DFT results

* trigonal Pd2ZrP2 in P-3m1, trigonal: GGA-PBEsol elastic constant C33 221.2 GPa, elastic constant C44 75.52 GPa, Drude plasma energy (mean over directions) 5.712 eV, Drude plasma energy (in the basal plane) 5.463 eV, Drude plasma energy (along c) 6.180 eV, resistivity times mean free path, ρλ (mean over directions) 8.976 10⁻¹⁶ Ω m²
* rock-salt SnTe in Fm-3m: DFT-LDA volume 30.0 Å³/atom; vs experiment: volume 31.55 Å³/atom (diffraction)
* rhombohedral ZnPtSrBa in R3m, rhombohedral: r2SCAN+D3(BJ)-ATM density of states within about 0.2 eV of the Fermi level 0.609 states/eV per atom
* tetragonal MgCu2GeSe4 in I-42m, tetragonal: r²SCAN energy of formation -0.58 eV/atom
* rhombohedral ZrSiC2 in R3m, rhombohedral: SCAN+rVV10 volume 13.3 Å³/atom
* tetragonal LiEuSF in P4/nmm, tetragonal: SevenNet-l3i5 (machine-learned potential) bulk modulus 56 GPa
* tetragonal Cu8Ag in I4/mmm, tetragonal: GGA-PBEsol lowest optical phonon at the zone centre (negative if imaginary) 62.66 cm⁻¹
* triclinic Ge2SSe3 in P-1, triclinic: r²SCAN density of states within about 0.4 eV of the Fermi level 0.285 states/eV per atom
* Pd3Zn in I4/mmm: GGA-PBEsol density of states within about 0.2 eV of the Fermi level 0.867 states/eV per atom, mean Fermi velocity 2.775 10⁵ m/s
* rhombohedral GaIn3PSb3 in R3m, rhombohedral, at 0.5 GPa: GGA-PBEsol lowest optical phonon at the zone centre (negative if imaginary) 27.28 cm⁻¹
* monoclinic Y4ScInSb6 in Cm, monoclinic: r²SCAN energy of formation -0.88 eV/atom
* tetragonal CuMoTi2 in P4/mmm, tetragonal: rev-vdW-DF2 density of states within about 0.2 eV of the Fermi level 0.977 states/eV per atom, mean Fermi velocity 3.156 10⁵ m/s
* ZrV4W in F-43m, at 3 GPa: optB88-vdW volume 15.0 Å³/atom
* monoclinic Pb5Si3 in Cm, monoclinic: r²SCAN energy of formation 0.37 eV/atom
* rhombohedral Pd2BaGe in R-3m, rhombohedral: r²SCAN calculated band gap 0.00 eV
* orthorhombic Li3SbSe2Te2 in Cmm2, orthorhombic: GGA-PBEsol calculated smallest direct gap 0.805 eV
* Mg4Zn3HgAs4 in P1: HSE mean electron mass 0.20 m_e
* cubic AlGaCo2 in Fm-3m, cubic: optB88-vdW volume 11.7 Å³/atom
* CsRbKSb in F-43m: GGA-PBEsol lowest optical phonon at the zone centre (negative if imaginary) 46.90 cm⁻¹, birefringence (extraordinary less ordinary index) 0.000
* MnCo in Pm-3m, +3.6% biaxial strain in the (110) plane: MACE-MPA-0 (machine-learned potential) volume 12.5 Å³/atom
* HfNbRuZn in I4/mmm: HISS density of states within about 0.2 eV of the Fermi level 0.430 states/eV per atom
* hexagonal ZnLuIn in P-62m, hexagonal: SevenNet-l3i5 (machine-learned potential) lowest optical phonon at the zone centre (negative if imaginary) 57.47 cm⁻¹
* Bi2WO6 in Aea2, at 8 GPa: HSE calculated band gap 2.77 eV
* monoclinic Zn2Cd3Se3STe in Cm, monoclinic: HSE12s lowest optical phonon at the zone centre (negative if imaginary) 36.48 cm⁻¹